First-principles data

With LDA, we obtain for cubic Ba₂SnTiO₆ (Fm3̄m) a calculated energy band gap of 2.9 eV.

Calculations on tetragonal In₃GaN₂As₂ (P4̄m2) ((100)-plane biaxial strain: +1%) with PBE+D3 yield a calculated energy band gap of 0.0 eV.

Calculations on orthorhombic BaSnHf₂O₆ (Pmm2) with HSE06@PBE yield a calculated energy band gap of 4.2 eV.

With HSEsol, we obtain for monoclinic TaVO₅ (Pm) a calculated energy band gap of 1.9 eV.

With HSE06, we obtain for a nanosheet of SbInSeTe₂ a calculated energy band gap of 1.0 eV.

With HSE06@PBE, we obtain for calcite-type SrCO3 (R-3c) (-3% uniaxial strain along [1-100]) a calculated energy band gap of 6.5 eV.

With PBE0, we obtain for orthorhombic Ga₂B₂N₃As (Pmm2) (lattice parameters set to Al₂B₂N₃As values) a calculated energy band gap of 2.5 eV.

With LDA, we obtain for layered LiCoO2 (R-3m) a calculated energy band gap of 0.8 eV.

Calculations on cubic calcium zirconate (Pm3̄m) with GW (G₀W₀@PBE) yield a calculated energy band gap of 4.8 eV.

With PBEsol, we obtain for hexagonal CaCdAsBr (P6̄m2) (lattice parameters set to CaCdAsCl values) (remark: doubtful: the gap is so narrow that the bands may be crossed or inverted) a calculated energy band gap of 0.0 eV.

With HSEsol, we obtain for orthorhombic In₂AlN₃ (Immm) a calculated energy band gap of 2.0 eV.

Calculations on hexagonal ScInO₃ (P6₃/mmc) with HSE06 yield a calculated energy band gap of 3.5 eV.

Calculations on trigonal Cs₂NaF₃ (P3̄m1) with HSE06@PBE yield a calculated energy band gap of 7.6 eV.

With PBE, we obtain for monoclinic RuCoB₂ (P2₁/m) (lattice parameters set to FeCoB₂ values) a calculated energy band gap of 0.0 eV.

With WC, we obtain for Zr3VC4 (Pm-3m) (-2% biaxial strain in the (110) plane) a calculated energy band gap of 0.0 eV.

Calculations on monoclinic InGaAl₂SbAs₃ (Pm) with r²SCAN (remark: doubtful: the gap is so narrow that the bands may be crossed or inverted) yield a calculated energy band gap of 0.1 eV.

In the lab, CuBr (F-43m) shows a band gap of 3.07 eV. With HSE06, we obtain for gamma-copper(I) bromide a calculated energy band gap of 2.1 eV.

With HSE06@PBE, we obtain for orthorhombic SnGeSe₂ (Pmc2₁) (-1.5% uniaxial deformation along [100]) a calculated energy band gap of 1.1 eV.

With PBE0@PBE, we obtain for Ge3Sn3N8 (Pm) a calculated energy band gap of 2.7 eV.

With GW (G₀W₀@PBEsol), we obtain for wurtzite tin carbide a calculated energy band gap of 1.6 eV.

Calculations on tetragonal CsRbH₂ (P4/mmm) with r²SCAN yield a calculated energy band gap of 3.0 eV.

Calculations on orthorhombic VCo₂NiSi₂ (Pmn2₁) (at 4 GPa) with PBEsol yield a calculated energy band gap of 0.0 eV.

Calculations on orthorhombic NaCs₃H₄ (Pmmm) with HSE06@PBE yield a calculated energy band gap of 2.6 eV.

Calculations on a nanosheet of molybdenum disulfide (MoS₂) with PBEsol yield a calculated energy band gap of 1.8 eV.

With HSE06@PBE, we obtain for FeOCl-type zirconium nitride bromide ((001)-plane biaxial strain: +1.6%) a calculated energy band gap of 3.0 eV.

With PBEsol, we obtain for orthorhombic Si₂CN₄ (Aea2) ((001) in-plane biaxial strain of +2.4%, no out-of-plane cell relaxation) a calculated energy band gap of 4.2 eV.

Calculations on rhombohedral YLuO₃ (R3̄c) with PBEsol (remark: doubtful) yield a calculated energy band gap of 3.6 eV.

In experiments on unstrained CaF2 (Fm-3m), the band gap is 12.0 eV. With HSE06@PBE, we obtain for tetragonal calcium fluoride (CaF₂) (P4₂/mnm) ((001)-plane biaxial strain: +2.4%) a calculated energy band gap of 8.9 eV.

With rev-vdW-DF2, we obtain for NaCrO2 (C2/m) (on the lattice of CuCrO2) a calculated energy band gap of 0.0 eV.

With r²SCAN, we obtain for orthorhombic LaPb₂NbO₆ (Amm2) a calculated energy band gap of 3.1 eV.

With PBEsol, we obtain for GeSi3C4 (P3m1) (+0.75% uniaxial strain along [0001]) a calculated energy band gap of 1.8 eV.

With r²SCAN, we obtain for ZnTiCo6C2 (P4/mmm) a calculated energy band gap of 0.0 eV.